Computed values

Formula, Symmetry, Case, measured, Functional, Remark, Result
MgCuPCl, Pmm2, -, -, r²SCAN, -, density of states within about 0.2 eV of the Fermi energy 0.239 states/eV per atom; ⟨v_F⟩ 4.700 10⁵ m/s
AsAl3B2N6, P3m1, at 1.5 GPa, -, r2SCAN+rVV10, doubtful, density of states within about 0.4 eV of the Fermi energy 0.216 states/eV per atom
rock-salt tin(II) telluride, -, -, "shear modulus 20.8 GPa (isotropic average of measured elastic constants), Young's modulus 51.2 GPa (ultrasonic pulse echo), C11 112.5 GPa (298 K), C12 7.5 GPa (298 K), C44 9.69 GPa (298 K), Poisson's ratio 0.267 (isotropic average of measured elastic constants)", GGA-PBEsol, -, G_Hill 30.96 GPa; VRH Young's modulus 76.23 GPa; C11 137.6 GPa; C12 2.08 GPa; C44 17.20 GPa; Voigt-Reuss-Hill Poisson ratio ν_VRH 0.231
elemental silver (Ag), Im-3m, -, -, GGA-PBEsol, -, density of states within about 0.2 eV of the Fermi energy 0.279 states/eV per atom; ⟨v_F⟩ 13.77 10⁵ m/s
PbBe3O4, P-62c, -, -, r²SCAN, doubtful: it includes the strain energy of another functional's geometry, formation energy from the elements -2.47 eV/atom
oP10-iron tetraboride, -, -0.8% biaxial strain in the (100) plane, -, DFT-LDA, -, density of states within about 0.2 eV of the Fermi energy 0.324 states/eV per atom; strain energy 1.831 meV/atom; mean in-plane stress σ_∥ (positive = tensile) -5.392 GPa
Zn2SSe, R3m, -, -, DFT-LDA, -, calculated E_g^dir 1.296 eV
W2CoPtP2, Pmn21, -0.5% biaxial strain in the (001) plane, -, revPBE, -, density of states within about 0.4 eV of the Fermi energy 0.611 states/eV per atom